Calculated properties

PET-OMat-S (machine-learned potential) run on MgCd3SeTe2S (Pm) (remark: without LO-TO splitting) finished: maximum zone-center phonon frequency (no LO-TO splitting) = 318 cm-1
DFT (r2SCAN) run on half-Heusler TiPtGe (F4̄3m), under uniaxial strain of +1.5% in the [110] direction (remark: without LO-TO splitting) finished: maximum zone-center phonon frequency (no LO-TO splitting) = 249 cm-1
MACE-MPA-0 (machine-learned potential) run on D022 NbAl₃ (remark: without LO-TO splitting) finished: maximum zone-center phonon frequency (no LO-TO splitting) = 363 cm-1
GFN1-xTB (tight binding) run on Al₆PAs₄Sb (P3m1) (remark: without LO-TO splitting) finished: maximum zone-center phonon frequency (no LO-TO splitting) = 412 cm-1
MEAM (force field) run on Cr₂Co (Fd3̄m), (111) in-plane biaxial strain of -1.5%, no out-of-plane cell relaxation (remark: without LO-TO splitting) finished: maximum zone-center phonon frequency (no LO-TO splitting) = 826 cm-1
DFT (r2SCAN) run on wolframite-type InVO4 (P2/c) (remark: without LO-TO splitting) finished: maximum zone-center phonon frequency (no LO-TO splitting) = 827 cm-1 [observed: InVO4 (Cmcm): highest zone-centre phonon = 918 cm⁻¹ (Raman)]
DFT (r2SCAN) run on RbInMo₂O₈ (P3̄m1) (remark: without LO-TO splitting) finished: maximum zone-center phonon frequency (no LO-TO splitting) = 985 cm-1
hybrid DFT (HSE06) run on AgInTe2 (I-42d), -2.4% biaxial strain in the (100) plane, other dimensions held (remark: without LO-TO splitting) finished: maximum zone-center phonon frequency (no LO-TO splitting) = 179 cm-1 [observed: unstrained AgInTe2 (I-42d): highest zone-centre phonon = 168 cm⁻¹ (far-infrared reflectivity)]